First-principles data

With DFT-r2SCAN, we obtain for Fe2TeO6 [P42/mnm] a V/N of 10.8 Å3/atom. In experiments on Fe2TeO6 (P42/mnm), the volume is 10.71 Å³/atom (diffraction).

With DFT-r2SCAN, we obtain for LiNb3O8 [P21/c, no. 14] a V/N of 11.5 Å3/atom. When it is measured, the volume is 11.40 Å³/atom (diffraction).

With DFT-HSE06, we obtain for ordered Hf0.5Ti0.5O2 [P-1, no. 2] a V/N of 10.8 Å3/atom.

With DFT-r2SCAN, we obtain for Y2CF2 [P-3m1] a V/N of 14.7 Å3/atom.

With DFT-r2SCAN, we obtain for TaVCo4 [F-43m] a V/N of 12.3 Å3/atom.

With DFT-r2SCAN, we obtain for CdGe3La2 [Pnma, no. 62] a V/N of 25.2 Å3/atom.

Calculations on Co4CuTi3 [P4/mmm, no. 123] with DFT-r2SCAN yield a V/N of 12.7 Å3/atom.

With PBE0, we obtain for BaCu2O2 [I41/amd] a V/N of 16.6 Å3/atom. Measurements on it find a volume of 16.48 Å³/atom (diffraction).

Calculations on CdKNdTe3 [Cmcm, no. 63] with DFT-r2SCAN yield a V/N of 36.4 Å3/atom.

Calculations on B4C [Cm, no. 8] with DFT-HSE06 yield a V/N of 7.2 Å3/atom.

With DFT-r2SCAN, we obtain for Ge2HoPt [Immm, no. 71] a V/N of 19.1 Å3/atom. Experiment gives it a volume of 18.88 Å³/atom (diffraction).

With DFT-r2SCAN, we obtain for MoSn2 [I4/mmm, no. 139] a V/N of 19.4 Å3/atom.